[DFT (LDA)] C16 Zr2Ni in I4/mcm, (101) surface, 8.0 Å film (remark: doubtful: it includes the strain energy of another functional's geometry): surface energy = 2.10 J m-2
[HSE06@PBE] Mo2WS6 in Cm: calculated bandgap = 1.29 eV
[PET-OMat-S (machine-learned potential)] ordered GeTe0.5Se0.5 in R3m: bulk modulus K = 32 GPa; vs expt.: GeTe0.5Se0.5 (alloy, R3m): bulk modulus 43 GPa (synchrotron powder XRD in a diamond anvil cell)
[DFT-PBEsol] CsRbO2 in Imm2: bulk modulus K = 27 GPa
[HSE06@PBE] alpha-quartz SiO2 in P3221: calculated bandgap = 7.54 eV; vs expt.: band gap 9.0 eV (quartz, approximate)
[DFT-r2SCAN] L12 TaIr3 in Pm-3m, neutral Ta vacancy, 32-atom cell, Ir-rich: E_form = 2.33 eV
[PBEsol+D3(BJ)] nevskite (BiSe) in P-3m1, neutral V_Bi defect (site 3 of 3), 36 atoms/cell: calculated E_LUMO − E_HOMO = 0.000 eV
[DFT-r2SCAN] MgBe3O4 in I-42m, Cu_Mg defect, 1 of 8 replaced: calculated largest energy gap near the Fermi level = 4.396 eV, calculated E_LUMO − E_HOMO = 0.826 eV
[DFT-PBE] FeSeS(100) slab in Pmn21, 5.2 Å slab (remark: doubtful): E_vac − E_F = 4.89 eV
[DFT-PBE] Al3In3Sb2P2As2 in Cm (remark: doubtful: it includes the strain energy of another functional's geometry): E_mix (ref. In3Al3P4As2 and In3Al3Sb4As2, both Cm) = 9.315 meV per atom
[rev-vdW-DF2] ordered Sn0.125Ge0.625Si0.25 in P3m1, Sb_Sn defect, 1 of 4 replaced: average DOS within approximately ±0.4 eV of the Fermi level = 0.191 states/eV per atom
[DFT-r2SCAN] YCuOS in R3m (remark: doubtful: it includes the strain energy of another functional's geometry): enthalpy of formation = -2.11 eV atom⁻¹
[DFT (LDA)] NiFeB in Ima2: net magnetic moment μ = 0.76 μB/atom
[DFT-PBEsol] C54 TiSi2(001) slab in Fddd, 10.6 Å slab: mean NN distance = 2.513 Å, slab thickness between the outermost nuclei = 8.524 Å, separation of the closest pair of atoms = 2.489 Å
[DFT-r2SCAN] SnZnAsSb(11-20) slab in R3m, 10.6 Å slab: VBM depth below vacuum = 5.01 eV
[r2SCAN+SOC] Sc2O2Se in I4/mmm, Cl_Se defect, 1 of 5 replaced: ΔE_sub = -0.11 eV
[HSE06@PBE] Ga2AlAs3 in Imm2, (100) surface, 4.1 Å film: electron affinity χ = 3.32 eV
[DFT-PBE] WSeTe in P-3m1, sheet, 3 layers (remark: doubtful): electron affinity χ = 3.40 eV
[DFT-PBE] TiGeSi in F222, (110) surface, 8.5 Å film: mean NN distance = 2.546 Å, slab thickness between the outermost nuclei = 7.603 Å, separation of the closest pair of atoms = 2.498 Å
[DFT-PBE] RuCuAl4 in I422, (100) surface, 6.0 Å film: E_vac − E_F = 4.27 eV
[DFT (LDA)] WMo3Se2Te6 in P3m1, Sb substituting for Te (site 4 of 6), 1 in 18 (remark: doubtful): calculated largest energy gap near the Fermi level = 0.415 eV
[r2SCAN+rVV10] β-HgS in F-43m, (110) surface, 4.2 Å film: electron affinity χ = 4.30 eV
[DFT (LDA)] In2GaAl3As6 in C2/m: cell volume per atom = 19.4 Å³/atom
[LDA+U] SnCuO2 in P4mm, two-dimensional crystal, 2L (remark: doubtful): average DOS within approximately ±0.2 eV of the Fermi level = 0.322 states/eV per atom